Computed values

Pd(AsF6)Br in P1
functional: r2SCAN+rVV10
electron effective mass along the a axis: 0.092 m_e
effective mass of electrons (8° from the normal to the a–c plane): 19 m_e
electron effective mass along a direction 3° from the reciprocal axis c*: 34 m_e

Cs3IBr2 in P-3m1
functional: r2SCAN+rVV10
heat of formation: -1.93 eV per atom

Ba4Ag2In in R-3m
functional: r2SCAN meta-GGA
K0: 19 GPa

Tl2Ce2TiS6 in C2/m
functional: r2SCAN+rVV10
E above hull: 85 meV atom⁻¹
E_coh per atom: 4.91 eV per atom
D_calc: 5.16 g/cm3
ΔHf (incl. SOC): -1.536 eV per atom

Zn2NiV3O8 in C2
functional: HSE06 hybrid DFT
calculated Eg: 1.84 eV

Ba2NdPaAs4 in P2/m
functional: HSE06 hybrid DFT
remark: 4f levels left out
calculated Eg: 0.38 eV

KAg2ZrF8 in P-1
functional: r2SCAN meta-GGA
calculated direct gap Eg^dir: 0.54 eV

Rb2NaNbSe4 in Fddd
functional: r2SCAN+rVV10 shifted to the HSE06 gap
lowest photon energy with direct absorption coefficient α_dir ≥ 1 μm⁻¹: 2.95 eV
calculated offset of the absorption onset above the band gap: 0.19 eV
lowest photon energy with direct absorption coefficient α_dir ≥ 10 μm⁻¹: 3.12 eV
α_direct at λ = 589 nm: 0.00 per μm
ideal solar cell efficiency for a 0.5 μm thick absorber with direct absorption only: 5.6 %

RhICl2 in C2/m
functional: r2SCAN+SOC
r²SCAN bandgap including SOC: 1.14 eV

K3TaPo2Se2 in Fmm2
functional: r2SCAN+rVV10
electron effective mass for density of states calculations: 1.2 m_e
effective density of states at the conduction band edge at 300 K: 3.3e+19 cm⁻³
energy separation to the next conduction band: 0.13 eV
valence-band hole effective mass: 0.71 m_e
DOS effective mass m*_DOS (holes): 0.89 m_e
300 K effective density of valence-band states NV: 2.1e+19 cm⁻³

C4H4N6O4 in P2_1/c
functional: r2SCAN+rVV10 shifted to the HSE06 gap
calculated offset of the absorption onset above the band gap: 0.06 eV
lowest photon energy with direct absorption coefficient α_dir ≥ 10 μm⁻¹: 2.70 eV
α_direct at λ = 589 nm: 0.00 per μm
ideal solar cell efficiency for a 0.5 μm thick absorber with direct absorption only: 9.7 %

ordered Mg0.625Hg0.375 in P6_3/mcm
functional: r2SCAN meta-GGA
volume: 21.6 Å3/atom
expt.: volume = 21.90 Å³/atom (diffraction)

Nb4AlGeC2 in P-6m2
functional: r2SCAN meta-GGA
bare plasma frequency ωpl: 4.12 eV
vF,rms: 5.65 ×10⁵ m/s
ρλ: 17.5 ×10⁻¹⁶ Ω m²
plasma frequency along the direction where it is lowest: 1.87 eV
highest plasma frequency ωp in any direction: 4.86 eV
ρ0λ along the best axis: 12.7 ×10⁻¹⁶ Ω m²

SrCrO4 in I4_1/a
functional: HSE06 hybrid DFT
calculated direct gap Eg^dir: 3.93 eV
calculated Eg (with SOC): 3.85 eV
expt.: SrCrO4 (monazite-type, P21/c): band gap = 2.45 eV (optical absorption)

Y2FeCo3 in P63/mmc
functional: r2SCAN meta-GGA
Vzz(Y): 1.64 ×10²¹ V/m²
EFG asymmetry (Y): 0.00
Vzz(Fe): -3.67 ×10²¹ V/m²
EFG asymmetry (Fe): 0.00
Vzz(Co): 0.76 ×10²¹ V/m²
EFG asymmetry (Co): 0.96

PdF2 in P21/c
functional: r2SCAN+rVV10 shifted to the HSE06 gap
calculated offset of the absorption onset above the band gap: 0.13 eV
lowest photon energy with direct absorption coefficient α_dir ≥ 10 μm⁻¹: 2.92 eV
α_direct at λ = 589 nm: 0.00 per μm
ideal solar cell efficiency for a 0.5 μm thick absorber with direct absorption only: 7.5 %

SiO2 in Cmcm
functional: HSE06 hybrid DFT
calculated Eg: 7.26 eV
expt.: SiO2 (phase not stated): band gap = 9.0 eV (indirect)

RhIr2B2 in P2_1/m
functional: r2SCAN meta-GGA
average QTAIM charge of Rh: -0.03 e
average QTAIM charge of Ir: -0.26 e
average QTAIM charge of B: 0.28 e

CaFeSn3 in I4mm
functional: r2SCAN meta-GGA
volume: 24.8 Å3/atom

AgVTeO5 in P2_1/c
functional: r2SCAN meta-GGA
shear modulus G: 18.5 GPa
elastic modulus: 49.0 GPa
lateral contraction ratio ν: 0.32
D_calc: 5.47 g/cm3
bulk modulus −V(∂P/∂V): 41.5 GPa
Ranganathan–Ostoja-Starzewski anisotropy index: 1.1

EuGa2Al2 in I4/mmm
functional: r2SCAN meta-GGA
Ga 4p electron count per atom (filled states): 2.3
EF-referenced center of mass of the occupied Ga 4p partial DOS: -3.41 eV
Al 3p electron count per atom (filled states): 1.9
EF-referenced center of mass of the occupied Al 3p partial DOS: -4.12 eV

K6OTe2 in P-3m1
functional: HSE06 hybrid DFT
calculated Eg: 2.65 eV

Ag2GeSiSe4 in Pmn21
functional: r2SCAN+rVV10 shifted to the HSE06 gap
long-wavelength refractive index: 2.93
electronic dielectric constant: 8.58
optical constant n at 589 nm: 3.61
Δn(λ → ∞): 0.689
birefringence (λ = 589 nm): 1.684
lowest photon energy with direct absorption coefficient α_dir ≥ 1 μm⁻¹: 2.27 eV

Sc4RuIr2Sn in R-3m
functional: r2SCAN meta-GGA
reflectance dip wavelength: 410 nm
R_min at the reflectivity dip: 37 %